First-principles data

TiRh7 (space group Fm-3m), +3% biaxial strain in the (001) plane; HSE06 (remark: without LO-TO splitting); highest phonon wavenumber at q = 0 (without LO–TO splitting): 247 cm⁻¹
BeZnGe2Bi4 (space group I-4, No. 82); PET-OMat-S (machine-learned potential) (remark: without LO-TO splitting); highest phonon wavenumber at q = 0 (without LO–TO splitting): 414 cm⁻¹
Co4Ca2B4ON (space group Cmmm, No. 65), uniaxially strained by +2.4% along [100], zero transverse strain; CHGNet 0.3.0 (machine-learned potential) (remark: without LO-TO splitting); highest phonon wavenumber at q = 0 (without LO–TO splitting): 1051 cm⁻¹
Al2GaSb3 (space group Imm2, No. 44); PBEsol (remark: without LO-TO splitting); highest phonon wavenumber at q = 0 (without LO–TO splitting): 313 cm⁻¹
CdBe4Te5 (space group I-4m2, No. 119), uniaxially strained by +1.6% along [001], zero transverse strain; r2SCAN (remark: without LO-TO splitting); highest phonon wavenumber at q = 0 (without LO–TO splitting): 505 cm⁻¹
NbVN (space group P4/nmm); HSE06 (remark: without LO-TO splitting); highest phonon wavenumber at q = 0 (without LO–TO splitting): 575 cm⁻¹
AlScN2 (space group C2/m, No. 12); r2SCAN (remark: without LO-TO splitting); highest phonon wavenumber at q = 0 (without LO–TO splitting): 721 cm⁻¹
Rb2AsCl5 (space group I4mm, No. 107); PET-MAD-S 1.6 (machine-learned potential) (remark: without LO-TO splitting); highest phonon wavenumber at q = 0 (without LO–TO splitting): 380 cm⁻¹
AgC2N3 (silver(I) dicyanamide) (space group Pnma, No. 62), under biaxial strain of +2% in the (001) plane, other dimensions fixed; PBEsol (remark: without LO-TO splitting); highest phonon wavenumber at q = 0 (without LO–TO splitting): 2336 cm⁻¹
F (space group R-3m), at 1 GPa; HSE06+D3 (remark: without LO-TO splitting); highest phonon wavenumber at q = 0 (without LO–TO splitting): 1104 cm⁻¹
GeSe2O6 (space group P21/c), +1% biaxial strain in the (100) plane; PBEsol (remark: without LO-TO splitting); highest phonon wavenumber at q = 0 (without LO–TO splitting): 815 cm⁻¹
CuSiO3 (copper(II) metasilicate) (space group Pmma, No. 51), uniaxially strained by +3% along [010], zero transverse strain; rVV10 (remark: not the ground state; without LO-TO splitting); highest phonon wavenumber at q = 0 (without LO–TO splitting): 1012 cm⁻¹
CdS (cadmium(II) sulfide) (space group R3m, No. 160); r2SCAN (remark: without LO-TO splitting); highest phonon wavenumber at q = 0 (without LO–TO splitting): 295 cm⁻¹; vs experimental value: CdS (F-43m): highest zone-centre phonon = 246 cm⁻¹ (film, 4.1 nm, 100 K, in situ resonant Raman)
FeLa2Ba (space group R3m, No. 160); PBEsol (remark: without LO-TO splitting); highest phonon wavenumber at q = 0 (without LO–TO splitting): 122 cm⁻¹
NiTi2 (space group I4/mmm, No. 139); PET-OMAD-S (machine-learned potential) (remark: without LO-TO splitting); highest phonon wavenumber at q = 0 (without LO–TO splitting): 319 cm⁻¹
PtCuPd4Fe2 (space group Cmmm, No. 65), at 16 GPa; PBEsol (remark: without LO-TO splitting); highest phonon wavenumber at q = 0 (without LO–TO splitting): 290 cm⁻¹
HgCdS2 (space group I-42d, No. 122), under biaxial strain of +1.5% in the (100) plane, other dimensions fixed; Stillinger-Weber (force field) (remark: without LO-TO splitting); highest phonon wavenumber at q = 0 (without LO–TO splitting): 358 cm⁻¹
Cd2Hg3SSe4 (space group R3m); MACE-MPA-0 (machine-learned potential) (remark: without LO-TO splitting); highest phonon wavenumber at q = 0 (without LO–TO splitting): 228 cm⁻¹
Ti4Ni4In2BiSb (space group I-4), -1% biaxial strain in the (001) plane; PBEsol (remark: without LO-TO splitting); highest phonon wavenumber at q = 0 (without LO–TO splitting): 273 cm⁻¹
Y2AgAsTe2 (space group I-4m2, No. 119); r2SCAN (remark: without LO-TO splitting); highest phonon wavenumber at q = 0 (without LO–TO splitting): 198 cm⁻¹
Ag2Ni3Y (space group P6/mmm, No. 191); PBEsol (remark: without LO-TO splitting); highest phonon wavenumber at q = 0 (without LO–TO splitting): 281 cm⁻¹
Mg3BN3 (magnesium boronitride) (space group P4/mmm, No. 123); rVV10 (remark: without LO-TO splitting); highest phonon wavenumber at q = 0 (without LO–TO splitting): 1714 cm⁻¹
Al2CaSrSi2O8F2 (space group C2, No. 5), biaxially strained by -0.75% in the (010) plane; r2SCAN (remark: without LO-TO splitting); highest phonon wavenumber at q = 0 (without LO–TO splitting): 968 cm⁻¹
IrCrTa2 (space group P4/mmm, No. 123); optB88-vdW (remark: without LO-TO splitting); highest phonon wavenumber at q = 0 (without LO–TO splitting): 268 cm⁻¹